At the r2SCAN level, an O atom (bonded to 1 In, 1 Ga and 2 Zn; 2.92 Å from the defect) at interstitial H (charge -1; as H on metal; nearest metals Zn at 1.6 Å, Zn at 2.0 Å, Zn at 2.6 Å, Ga at 3.1 Å and Ga at 3.2 Å) in low-density a-InGaZnO4 (ρ = 5.53 g/cm³) (remark: not checked against measurements; a learned potential made the glass; usually not the lowest form at this charge; without the cell's charged background, about 0.2 eV higher per unit of positive charge; with the core hole its sign may differ) shows an initial-state ΔBE(O 1s) vs. the O mean in the defect-free film of 0.02 eV and an initial-state O 1s core-level binding energy shift relative to the same atom in the defect-free structure of -0.17 eV. According to r2SCAN, a Zn atom (neighbours O at 1.90, 1.95 and 2.02 Å; H at 1.68 Å; nearest metal Zn at 2.63 Å; 1.68 Å from the defect) at interstitial H (charge -1; as H on metal; nearest metals Zn at 1.7 Å, Zn at 1.7 Å, In at 2.5 Å, Ga at 3.0 Å and Zn at 3.2 Å) in amorphous indium gallium zinc oxide with an atomic ratio of In:Ga:Zn = 2:1:1 (remark: such values missed their lab check; a learned potential made the glass; usually not the lowest form at this charge) has a QCC C_Q for Zn-67 of -23.3 MHz and an EFG asymmetry parameter η of 0.41. At the ωB97M-V//ωB97X-D3(BJ) level, the gas-phase dissociative electron attachment e⁻ + SiMe3(O2CH) → SiMe3⁻ + O2CH (remark: not checked against measurements) shows a thermodynamic threshold (T = 0 K) of 4.58 eV. At the r2SCAN-D4//ωB97X-D3(BJ) level, the gas-phase dissociative ionization e⁻ + APTES → CH3CH2OSi(OCH2CH3)CH2CH2CH2NH2 + OEt⁺ (rearranged) + 2 e⁻ (parent molecule: (3-aminopropyl)triethoxysilane) (remark: not checked against measurements) shows a thermodynamic threshold (T = 0 K) of 11.19 eV. At the r2SCAN+rVV10 on rev-vdW-DF2 geometries level, an ordered monolayer of the phosphonic acid C4H11O3P (R-PO(OH)2 → RPO3H* + ½ H2, R = butyl) on clean Cu(100) (coverage 5.26 molecules nm⁻², 2 per surface cell) (remark: not checked against measurements) shows a φ (uncoated substrate) of 4.66 eV. At the HSE06 on r2SCAN geometries level, an In atom (bonded to 5 O at 2.05 to 2.26 Å) in amorphous In-Ga-Zn oxide (In:Ga:Zn = 4:1:1) (defect-free, quenched sample 2) (remark: such values missed their lab check, which had only other elements; a learned potential made the glass) shows a C_Q (e²qQ/h) of ¹¹⁵In of -378 MHz. At the PBE0-D3(BJ)//ωB97X-D3(BJ) level, the gas-phase dissociation WCp(CO)2(NO) → W(CO)2(NO) + Cp (remark: not checked against measurements) shows a bond strength (BDE, 0 K) of 5.62 eV. According to rev-vdW-DF2, Al(ads) on RuAl(110), mixed Al–Ru termination (cell cross-section 1.01 nm^2) has a work function Φ at 1.0 nm⁻² of 4.69 eV, a Δq_Bader per adsorbate (mean, negative for electron gain) at 1.0 nm⁻² of 0.94 e, a work function Φ at 3.9 nm⁻² of 4.21 eV, a Δq_Bader per adsorbate (mean, negative for electron gain) at 3.9 nm⁻² of 0.93 e, a work function Φ at 5.9 nm⁻² of 4.17 eV and a Δq_Bader per adsorbate (mean, negative for electron gain) at 5.9 nm⁻² of 0.92 e. According to HSE06 on r2SCAN geometries, a Ga atom (bonded to 4 O; 3.52 Å from the defect) at interstitial H (charge +1; as a hydroxyl; nearest metals Ga at 2.3 Å, Ga at 2.4 Å, Zn at 2.4 Å, Ga at 2.7 Å and Ga at 2.8 Å) in amorphous GaZnO_x (Ga/Zn = 5/1) (remark: such values missed their lab check; a learned potential made the glass) has a ⁷¹Ga quadrupolar coupling constant C_Q of 15.3 MHz. At the PBEsol level, ZrO2 (Pca2₁) doped with Ce at 12.5% of the cation sublattice (coherently strained (001) film, +2% biaxial, disorder represented by one Zr28Ce4O64 quasirandom cell, single ferroelectric domain, 1-axis long, 3-axis parallel to the fluorite-referenced polarization) (remark: not checked against measurements) shows a piezoelectric constant e33 of -2.35 C/m2, a piezoelectric constant e31 of -2.74 C/m2, a piezoelectric constant e32 of -2.02 C/m2, a piezoelectric constant e15 of -0.46 C/m2 and a piezoelectric constant e24 of 0.60 C/m2. At the r2SCAN-D4//ωB97X-D3(BJ) level, the gas-phase silylation reaction B(CH3)3 + Si2H6 → CH3B(CH3)SiH3 + SiH3CH3 (remark: not checked against measurements) shows an enthalpy of activation at 298 K (singlet pathway, from separated reactants) of 156.6 kJ mol⁻¹. Experimentally, the (111) surface of Al (Fm-3m) has a work function of 4.25 eV (fcc, (111) face). At the PBEsol level, the (111) surface of Al (space group Fm-3m) (unreconstructed) (remark: not checked against measurements) shows an E_vac − E_F of 4.10 eV. According to transition-state theory on rev-vdW-DF2//r2SCAN+rVV10, W(CO)6 adsorbed on amorphous SiO2 with 4.1 OH/nm² (1.45 nm² periodic slab, gas held at 10 Pa) (remark: not checked against measurements; one patch of a glass that a learned potential made; the slab has a lower form) has a log10 of the equilibrium site occupancy (fraction of sites) by the intact molecule at 250 °C, neglecting reactions of -8.5. According to LAK on r2SCAN geometries, an O atom (bonded to 1 In and 3 Zn; 3.84 Å from the defect) at interstitial H (charge -1; as a hydroxyl; nearest metals Zn at 2.3 Å, Zn at 2.4 Å, Ga at 2.5 Å, Ga at 2.6 Å and In at 2.6 Å) in amorphous indium gallium zinc oxide with an atomic ratio of In:Ga:Zn = 3:1:1 (remark: such values missed their lab check; a learned potential made the glass; it may ionize in a larger cell; metals trap two of the electrons, and in HSE06 such forms are almost never as stable as charge +1) has an electric quadrupole coupling constant C_Q of the O-17 nucleus of 3.13 MHz. According to LDA, wurtzite GaN with 25% Mg and 25% Ti on the cation sublattice (relaxed lattice parameters and positions (zero stress), one Ga24Mg12Ti12N48 SQS, no configurational averaging) (remark: not checked against measurements) has a longitudinal bulk acoustic wave velocity along the c axis, open circuit of 7.38 km s⁻¹. According to B2GP-PLYP-D3(BJ)//ωB97X-D3(BJ), the gas-phase dissociative ionization e⁻ + CHClBr2 → CHClBr⁺ + Br + 2 e⁻ (remark: this method's mean absolute error is over its lab check's limit) has a thermodynamic threshold (T = 0 K) of 10.59 eV. According to ωB97X-D3(BJ), the transition state for gas-phase ligand exchange between Ga(CH3)3 and BCl3 to give Ga(CH3)2Cl and BCl2CH3 (on the singlet surface) has a bond-breaking Ga···C distance of 2.04 Å, a breaking-bond Ga-C MBO of 0.80, a bond-breaking B···Cl distance of 1.81 Å, a breaking-bond B-Cl MBO of 1.08, a r_Ga–Cl (forming bond) of 2.57 Å and a forming-bond Ga-Cl Mayer BO of 0.24. At the DD-r2SCAN level, a missing Sc atom in cubic Sc2O3 (space group Ia-3) (most stable geometry for each charge state) (remark: not checked against measurements) shows a relaxation volume in charge state -3 with the Fermi level at the valence band maximum of 10.0 Å^3, a defect relaxation volume in charge state -3 at E_F = E_CBM of 6.1 Å^3, a dE_f/dε_∥ ((001) biaxial strain, tension positive, charge state -3, E_F = E_VBM) of -133 meV/%, a lowest slope of formation energy vs. tensile strain among defect orientations, uniaxial stress along [110], charge -3, Fermi level at the valence band maximum of -88 meV/% and a max. dE_f/dε over orientations (uniaxial stress ∥ [110], tensile ε > 0, q = -3, E_F = E_VBM) of -15 meV/%. According to r2SCAN, an O atom (bonded to 1 In and 3 Zn at 2.01 to 2.18 Å) in amorphous In-Zn oxide (In:Zn = 1:3) (defect-free, quenched sample 4) (remark: such values missed their lab check; a learned potential made the glass) has an electric quadrupole coupling constant C_Q of the O-17 nucleus of -1.74 MHz and an EFG asymmetry parameter η of 0.23. At the r2SCAN level, Si incorporated on the Y sublattice complexed with a H interstitial in cubic Y2O3 (space group Ia-3) (most stable geometry for each charge state) (remark: not checked against measurements) shows a P_min (q = 0), lowest principal value of the elastic dipole tensor P_ij (P > 0 for expansion) of -1.2 eV, a middle principal value of the elastic dipole tensor P_ij at q = 0 (positive = expands the crystal) of -1.2 eV and a largest principal value of the elastic dipole tensor in charge state 0 (positive for lattice expansion) of 5.1 eV. At the HSE06 level, Ca5Ag3 (space group I4/mcm) (r2SCAN structure) shows a specific Sharvin conductance, (001) plane of 0.356 ×10¹⁵ S/m², a specific Sharvin conductance, (100) plane of 0.393 ×10¹⁵ S/m², a specific Sharvin conductance, (110) plane of 0.390 ×10¹⁵ S/m², a specific Sharvin conductance, (101) plane of 0.388 ×10¹⁵ S/m² and a specific Sharvin conductance, (111) plane of 0.388 ×10¹⁵ S/m². At the r2SCAN+rVV10 level, initially bare bixbyite In2O3(111), after adsorbing 0.6 HF per nm² (1.78 nm² cell) (remark: from a provisional projection) shows an ICOHP(H-O), mean for added H bonded to 1 O of -9.34 eV and a mean hydrogen–oxygen bond order (ICOBI) for added hydrogen bound to 1 O of 0.82. At the harmonic transition-state theory on r2SCAN+rVV10//rev-vdW-DF2 level, the reaction C2H2* → 2 CH* on Ni/Si-terminated NiSi(010) (axes b < a < c) (remark: the same calculation in rev-vdW-DF2 missed its lab check on barriers; the barrier may be too low, as DFT didn't follow the whole path) shows a lg(k_fwd/s⁻¹) at 200 °C of 0.6, a lg(k_fwd/s⁻¹) at 300 °C of 2.8, a lg(k_fwd/s⁻¹) at 400 °C of 4.3, a log10 of the reverse rate coefficient in s⁻¹ per surface site at 300 °C, for unit coverages of the reacting species of 1.2 and a log10 γ at 300 °C, γ = reaction probability per gas-surface collision of 0.0. At the r2SCAN level, Fe (space group Im-3m) (sheared along [-1-11] on (112), cell otherwise free to relax) (remark: not checked against measurements; functionals differ widely for this metal) shows a γ_eng at τ_peak of 18.9 %. According to ωB97M-V//PBE0-D3(BJ), the gas-phase reaction RhCp(CO)(SMe2) → RhCp(SMe2) + CO (remark: not checked against measurements; unsure, as CCSD(T) disagrees; a ground state's spin is unsure) has a BDE_298 of 211.8 kJ mol⁻¹, a Gibbs free energy change of the reaction at 298 K and 1 bar of 158 kJ mol⁻¹, a Gibbs free energy change of the reaction at 500 K and 1 bar of 120 kJ mol⁻¹ and a Gibbs free energy change of the reaction at 700 K and 1 bar of 83 kJ mol⁻¹. At the scalar-relativistic MP2 level, an isolated pair of neutral Y and Ag atoms (lowest electronic state found, head-on collision, by centre-of-mass energy) (remark: not checked against measurements) shows a closest-approach distance at 1 eV of 2.027 Å, a closest-approach distance at 3 eV of 1.902 Å, a closest-approach distance at 10 eV of 1.676 Å, a closest-approach distance at 100 eV of 1.152 Å, a closest-approach distance at 300 eV of 0.918 Å and a closest-approach distance at 1000 eV of 0.682 Å. At the ωB97M-V//ωB97X-D3(BJ) level, gaseous Mn(OAc)2 (name: bis(acetato)manganese) (remark: not checked against measurements) shows a vertical IE of 9.73 eV and an IP_ad of 8.12 eV. According to optB88-vdW//rev-vdW-DF2, the reaction CCHCHCCHCHC* → CCHCHCCHCC* + H* on Rh(211) (remark: the same calculation in rev-vdW-DF2 missed its lab check) has an E_a from the adsorbed reactant of 1.34 eV. According to LAK on r2SCAN geometries, a Zn atom (bonded to 5 O; 3.96 Å from the defect) at interstitial H (charge +1; as a hydroxyl; nearest metals In at 2.6 Å, In at 2.7 Å, In at 2.8 Å, Ga at 2.8 Å and In at 2.9 Å) in amorphous indium gallium zinc oxide with an atomic ratio of In:Ga:Zn = 3:1:2 (remark: such values missed their lab check; a learned potential made the glass) has a QCC C_Q for Zn-67 of 10.4 MHz. According to r2SCAN, C incorporated on the O sublattice complexed with a missing O atom in corundum (Al2O3) (charge 0, C1 symmetry, local vibrational mode: the highest of 2) has a mode kinetic energy fraction on the defect C of 0.82, a fractional contribution to the kinetic energy of the mode from one aluminum atom located 1.86 Å from the defect carbon of 0.07, a fractional contribution to the kinetic energy of the mode from one aluminum atom located 1.87 Å from the defect carbon of 0.05 and an inclination to the c axis of the motion of the carbon atom in the defect of 45 deg. At the r2SCAN ΔSCF level, a B substitutional complexed with a Te substitutional in diamond cubic Si (space group Fd-3m) (charge +1, atom: Te with 1 B at 2.40 Å and 3 Si at 2.63 Å, part of the defect) (remark: such values missed their lab check, which had only other elements; one k-point can split like atoms by about 0.3 eV) shows a Te 3d BE shift referenced to the tellurium-on-silicon defect with charge +2 of -0.32 eV, an initial-state contribution to the Te 3d core-level shift relative to substitutional Te on the Si site in charge state +2 of -0.32 eV and a final-state contribution to the Te 3d core-level shift relative to Te on the Si site in charge state +2 of 0.00 eV. At the r2SCAN level, Li incorporated on the Zn sublattice complexed with a H interstitial in wurtzite ZnO (space group P6_3mc) (charge 0, C3v symmetry, atom: the defect's Li, with 4 O, 1 H and 3 Zn as neighbours) shows a single-atom spring constant k_max along the stiffest direction with all other atoms clamped of 7.48 eV/Å², an on-site IFC (intermediate axis, other atoms fixed) of 7.35 eV/Å² and an on-site force constant along the softest direction (all other atoms fixed) of 3.70 eV/Å².